Computed values

When wurtzite zinc selenide is calculated with HSE06@PBE, the calculated minimum direct band gap is 2.146 eV. Measurements on it find a band gap of 2.8 eV (wurtzite, 0 K, direct). We ran MACE-MPA-0 (machine-learned potential) on KBiO2 (R-3m, #166) and found that its B0 is 67 GPa. We ran LDA on MnS (P63/mmc) and found that its volume is 13 A^3/atom. Experimentally, MnS (F-43m) has a volume of 21.95 Å³/atom (diffraction). We ran RPBE on indium monosulfide (InS) (F-43m, #216) (remark: doubtful: it includes the strain energy of another functional's geometry) and found that its energy relative to the Pnnm phase is 215.3 meV/atom. We ran r²SCAN on Cu2ZnSnS4 (I-4) (-1.6% biaxial strain in the (001) plane) and found that its energy difference ΔE with respect to the unstrained lattice is 2.969 meV/atom and its average in-plane stress (tensile positive) is -1.447 GPa. We ran Stillinger-Weber (force field) on a sheet of MoTe2 (+3% biaxial strain in its plane) and found that its energy difference ΔE with respect to the unstrained lattice is 20.71 meV/atom and its average in-plane stress σ2D (+ tensile, − compressive) is 2.812 N/m. We ran MACE-MPA-0 (machine-learned potential) on MoGeSi (P4/mmm) (-0.75% biaxial strain in the (001) plane) and found that its energy difference ΔE with respect to the unstrained lattice is 2.379 meV/atom and its average in-plane stress (tensile positive) is -3.565 GPa. We ran vdW-DF-cx on PdS2 (Pbca) (+2% biaxial strain in the (001) plane) and found that its calculated VBM–CBM gap is 0.0 eV. Measurements on unstrained PdS2 (Pbca) find a band gap of 0.8 eV (powder, upper end of quoted experimental range 0.7-0.8 eV). When ordered Sn0.5Ge0.5 (Pmma, #51) is calculated with GGA-PBEsol, the volume is 29 A^3/atom. We ran revPBE on ordered Sc0.5In0.5N (R-3m, #166) and found that its VRH shear modulus G is 99.16 GPa, its Hill-averaged Young's modulus is 249.0 GPa, its elastic stiffness constant C11 is 342.2 GPa, its elastic stiffness constant C12 is 96.82 GPa and its elastic stiffness constant C13 is 79.91 GPa. When LiMg2 (P6_3/mmc, #194) is calculated with GGA-PBEsol, the D_calc is 1.439 g/cm^3, the mean nearest-neighbor separation is 3.057 angstrom, the cell length a is 3.130 angstrom, the lattice constant c is 15.11 angstrom and the shortest Mg nearest-neighbor distance is 3.057 angstrom. We ran PBE+U on InCr3O6 (R3) and found that its volume is 11 A^3/atom. We ran PBE+D3(BJ) on PAsO4 (Pnma) (-1.6% biaxial strain in the (001) plane) and found that its frequency of the lowest Γ-point optical mode (negative values denote imaginary frequencies) is 29.62 cm⁻¹. We ran AM05 on a sheet of HfTiZr2Te8 (remark: doubtful) and found that its electron work function is 4.8 eV. We ran PBE+U on Sr3TlMnO6 (C2/c, #15) and found that its net spin moment is 0.4 μB per atom. We ran GGA-PBE on TaVMoSi6 (P2) (at 3 GPa) and found that its cell length a is 4.645 angstrom, its unit cell dimension b is 6.461 angstrom, its lattice constant c is 4.655 angstrom, its D_calc is 6.779 g/cm^3, its mean nearest-neighbor separation is 2.508 angstrom and its shortest V nearest-neighbour distance is 2.505 angstrom. We ran LDA on AlB5N6 (Cm, #8) (+2.4% isotropic strain within the (001) plane) and found that its maximum first-shell bond length around boron is 1.680 angstrom and its out-of-plane strain normal to (001) is -0.744 %. We ran GGA-PBEsol on ordered Mg0.5Zn0.5HfO3 (R3, #146) (-1.6% isotropic strain within the (0001) plane) (remark: doubtful) and found that its CBM effective mass is 1.54 mₑ. We ran GGA-PBEsol on ordered PbZr0.5Ti0.5O3 (Pmm2, #25) (-1.6% isotropic strain within the (001) plane) and found that its maximum first-shell bond length around lead is 2.861 angstrom and its out-of-plane strain normal to (001) is 3.068 %. When Pb3Si2C3 (Pm) is calculated with PBE+D3, the D(E) averaged from about 0.2 eV below to about 0.2 eV above EF is 0.294 states/eV per atom. We ran PBEsol+D3(BJ) on CuSn3O4 (P4mm, #99) (+0.8% isotropic strain within the (001) plane) and found that its calculated VBM–CBM gap is 0.0 eV. When BiSbSe2Te (C2/m, #12) (-3% [001] uniaxial strain) is calculated with PBE+D3(BJ), the calculated VBM–CBM gap is 0.1 eV. Measurements on unstrained BiSbSe2Te (alloy, R-3m) find a band gap of 0.26 eV (5 K, onset of infrared transmittance). We ran GGA-PBE on a two-dimensional structure of ordered In0.5Ga0.5S0.25Se0.75 (-1.5% in-plane biaxial strain) (remark: doubtful) and found that its orientationally averaged effective hole mass (harmonic average) is 0.294 mₑ. We ran LDA on InGa3P4 (Cm) (+2.4% biaxial strain in the (100) plane) and found that its CBM effective mass is 0.10 mₑ.